Simulation summary

With HSE06 hybrid DFT, we obtain for the (110) surface plane of Ni<sub>3</sub>Ir (P4/mmm) (film thickness 9.2 Å) (remark: doubtful: the cells may be in different spin or electronic states, so their differences needn't come from the stated change) a DOS within ~0.2 eV of E<sub>F</sub> of 0.271 states/eV per atom, a spin polarization around the Fermi energy of -12.68 % and a maximum spin magnetic moment on a single atom of 1.154 μB. Calculations on a (111)-oriented slab of Ga<sub>6</sub>FeY<sub>2</sub> (ca. 15 Å thick, in the ordered crystal's own setting, outermost Ga sites occupied by Al) with SOGGA yield a DOS within ~0.2 eV of E<sub>F</sub> of 0.502 states/eV per atom, a spin polarization around the Fermi energy of -25.75 % and a maximum spin magnetic moment on a single atom of 1.803 μB. With EV93, we obtain for IrV<sub>2</sub>C (R3m) a DOS within ~0.2 eV of E<sub>F</sub> of 0.570 states/eV per atom and a mean Fermi velocity ⟨v<sub>F</sub>⟩ of 2.982 10⁵ m/s. Calculations on the (110) surface plane of AuRuTi<sub>2</sub> (P4/mmm) (film thickness 4.3 Å) with HSE12s+SOC yield a DOS within ~0.2 eV of E<sub>F</sub> of 0.816 states/eV per atom. With r2SCAN meta-GGA, we obtain for the (010) surface of TiPtGe2 (Pmc21) (12.9 Å film) a DOS within ~0.2 eV of E<sub>F</sub> of 0.569 states/eV per atom. Calculations on a (010)-oriented slab of NbHf<sub>3</sub>VC<sub>5</sub> (thickness ≈ 9 Å, indices referred to the ordered cell) with HSE06 hybrid DFT yield a DOS within ~0.2 eV of E<sub>F</sub> of 0.144 states/eV per atom. With r2SCAN meta-GGA, we obtain for the (010) surface plane of FeZr<sub>2</sub>Si<sub>2</sub> (C2/m) (film thickness 7.7 Å) a DOS within ~0.2 eV of E<sub>F</sub> of 0.596 states/eV per atom, a spin polarization around the Fermi energy of -18.07 % and a maximum spin magnetic moment on a single atom of 2.597 μB. Calculations on the (110) surface of Sr2Sn2Bi (Cmmm) (4.4 Å film) with r2SCAN meta-GGA yield a DOS within ~0.2 eV of E<sub>F</sub> of 1.147 states/eV per atom. Calculations on the (100) surface plane of Nb<sub>5</sub>Ta<sub>6</sub> (C2/m) (film thickness 17.6 Å) with rev-vdW-DF2 yield a DOS within ~0.2 eV of E<sub>F</sub> of 1.301 states/eV per atom. With DFT (PBEsol), we obtain for a (101)-oriented slab of AuTa (approx. thickness: 12 Å, orientation: {111} (parent cubic basis), substitution: Nb for outermost Ta) a DOS within ~0.2 eV of E<sub>F</sub> of 0.815 states/eV per atom. With r2SCAN meta-GGA, we obtain for the (110) surface plane of Zn<sub>4</sub>AgBa<sub>5</sub> (P4/mmm) (film thickness 11.3 Å) a DOS within ~0.2 eV of E<sub>F</sub> of 0.988 states/eV per atom. Calculations on the (110) surface plane of CuRh<sub>4</sub>Hf<sub>5</sub> (P4/mmm) (film thickness 9.2 Å) with DFT (PBEsol) yield a DOS within ~0.2 eV of E<sub>F</sub> of 0.703 states/eV per atom. With HSE06 hybrid DFT, we obtain for the (100) surface plane of Mo<sub>5</sub>Nb<sub>2</sub>Ta (I4/mmm) (film thickness 4.5 Å) (remark: doubtful) a DOS within ~0.2 eV of E<sub>F</sub> of 0.996 states/eV per atom. With DFT-LDA, we obtain for the (110) surface plane of InNi<sub>2</sub>Zr<sub>2</sub> (Cmmm) (film thickness 7.5 Å) a DOS within ~0.2 eV of E<sub>F</sub> of 1.056 states/eV per atom. Calculations on a (101) film of IrAuSn4 (about 11 Å thick ({111} on the underlying cubic axes), with Pb for the outermost Sn) with HSE06 hybrid DFT yield a DOS within ~0.2 eV of E<sub>F</sub> of 0.327 states/eV per atom. With HSE06 hybrid DFT, we obtain for the (100) surface plane of Sc<sub>2</sub>SbSe (Pnma) (film thickness 13.5 Å) a DOS within ~0.2 eV of E<sub>F</sub> of 0.356 states/eV per atom. With DFT-LDA, we obtain for the (010) surface plane of CuCa<sub>2</sub>Ge<sub>2</sub> (C2/m) (film thickness 4.3 Å) a DOS within ~0.2 eV of E<sub>F</sub> of 0.726 states/eV per atom. With DFT-LDA, we obtain for In<sub>5</sub>Sr (P6/mmm) a DOS within ~0.2 eV of E<sub>F</sub> of 0.482 states/eV per atom. Calculations on the (0001) surface plane of Al<sub>3</sub>Cr (P6<sub>3</sub>/mmc) (film thickness 6.8 Å) with HSE06 hybrid DFT yield a DOS within ~0.2 eV of E<sub>F</sub> of 0.311 states/eV per atom, a spin polarization around the Fermi energy of -36.24 % and a maximum spin magnetic moment on a single atom of 3.702 μB. Calculations on AgPd<sub>6</sub>Mn<sub>2</sub> (C2/m) with DFT (PBEsol) (remark: not the ground state) yield a DOS within ~0.2 eV of E<sub>F</sub> of 0.657 states/eV per atom, a spin polarization around the Fermi energy of 2.36 % and a maximum spin magnetic moment on a single atom of 3.990 μB. Calculations on the (010) surface of Ag2SbTe2Se (Cmc21) (10.8 Å film) with TM yield a DOS within ~0.2 eV of E<sub>F</sub> of 0.241 states/eV per atom. Calculations on the (110) surface plane of Mo<sub>3</sub>Nb (Fm-3m) (film thickness 8.9 Å) with DFT (PBEsol) (remark: doubtful) yield a DOS within ~0.2 eV of E<sub>F</sub> of 0.760 states/eV per atom. Calculations on the (110) surface plane of ZnCuLaMg (F-43m) (film thickness 7.3 Å) with r²SCAN+D4+SOC yield a DOS within ~0.2 eV of E<sub>F</sub> of 0.813 states/eV per atom. Calculations on a (10-10)-oriented slab of Sn<sub>2</sub>GaLa<sub>6</sub> (ca. 7 Å thick, in the ordered crystal's own setting, outermost La sites occupied by Sc) with DFT-LDA yield a DOS within ~0.2 eV of E<sub>F</sub> of 1.161 states/eV per atom. With SCAN+rVV10, we obtain for the (110) surface plane of AuMgBa<sub>2</sub> (P4/mmm) (film thickness 11.4 Å) a DOS within ~0.2 eV of E<sub>F</sub> of 0.959 states/eV per atom. Calculations on the (110) surface of ScRhCoIn (F-43m) (11.0 Å film) with r2SCAN meta-GGA (remark: doubtful) yield a DOS within ~0.2 eV of E<sub>F</sub> of 0.606 states/eV per atom. With r2SCAN meta-GGA, we obtain for the (010) surface of MgAuAg3 (Cmcm) (10.4 Å film) a DOS within ~0.2 eV of E<sub>F</sub> of 0.271 states/eV per atom. Calculations on the (100) surface plane of Ru<sub>2</sub>LaGe<sub>2</sub> (I4/mmm) (film thickness 4.3 Å) with HSE06 hybrid DFT yield a DOS within ~0.2 eV of E<sub>F</sub> of 0.782 states/eV per atom. With v2-sregTM, we obtain for InSn3 (I4/mmm) a DOS within ~0.2 eV of E<sub>F</sub> of 0.484 states/eV per atom and a mean Fermi velocity ⟨v<sub>F</sub>⟩ of 12.38 10⁵ m/s. Calculations on GaPdMg (I4mm) with DFT (PBEsol) yield a DOS within ~0.2 eV of E<sub>F</sub> of 0.281 states/eV per atom, a mean Fermi velocity ⟨v<sub>F</sub>⟩ of 8.613 10⁵ m/s, a G<sub>VRH</sub> of 41.34 GPa, a Hill Young's modulus E<sub>H</sub> of 108.0 GPa, a C<sub>11</sub> of 131.7 GPa and a C<sub>12</sub> of 104.1 GPa. Calculations on PrAgSb2 (P4/nmm) with HSE12 yield a DOS within ~0.2 eV of E<sub>F</sub> of 0.695 states/eV per atom, a spin polarization around the Fermi energy of 69.10 % and a maximum spin magnetic moment on a single atom of 2.227 μB. In the lab, it shows an ordered moment of 2.95 μB (for Pr, give or take 0.1, at 1.4 K, by neutron diffraction, on a powder). With BEEF-vdW, we obtain for the (100) surface of CaMgIn (P4/nmm) (8.9 Å film) a DOS within ~0.2 eV of E<sub>F</sub> of 0.643 states/eV per atom.